DFT results

1. GaPTa [P4/nmm, No. 129]: HSE03 lowest zone-center optical phonon frequency (negative if imaginary) 94.85 cm-1
2. ordered Si1.5Ge0.5C [I-4m2, No. 119]: PBEsol lowest zone-center optical phonon frequency (negative if imaginary) 116.2 cm-1
3. AlAuS2 [P63/mmc, No. 194]: PBEsol lowest zone-center optical phonon frequency (negative if imaginary) 31.88 cm-1, direction-averaged optical dielectric constant 8.069, directionally averaged long-wavelength refractive index 2.841, Δn (n_e − n_o) 0.361
4. Pb3STe3Zn [R3m, No. 160], cell parameters taken from Hg3ZnSTe3: HSE06 calculated electronic band gap 0.00 eV
5. MnCuZn6 [P4/mmm], +2% biaxial strain in the (001) plane: r2SCAN ε_⊥ (normal to the (001) plane) -2.650 %
6. NbRh5 [Cmmm, No. 65], +1.2% (001) biaxial strain: HSE06 calculated electronic band gap 0.00 eV
7. BaCu3O4 [Cmmm, No. 65], [001] axis strained uniaxially by +4.5%: r2SCAN highest spin moment of any atom 0.566 μ_B, energy relative to the unstrained structure 5.779 meV per atom, axial stress under uniaxial loading (tensile positive) 2.719 GPa
8. C2Eu [I4/mmm, No. 139]: HSE06 (remark: without LO-TO splitting) top zone-centre optical mode 1908 cm-1 [lab value: C2Eu (C2/c): highest zone-centre phonon = 1837 cm⁻¹ (powder, Raman)]
9. AuCuO4Rb2 [Amm2, No. 38]: r2SCAN+rVV10 calculated electronic band gap 0.88 eV
10. GeO4Sr2 [I4/mmm, No. 139], -1% (001) biaxial strain: r2SCAN static ε_r 14.3
11. ordered In0.25Al0.75As0.5Sb0.25P0.25 [Pm, No. 6]: r2SCAN electron effective mass 0.15 m₀
12. Hf3Se8Sn [P2, No. 3]: PBEsol V/N 24.7 Å3/atom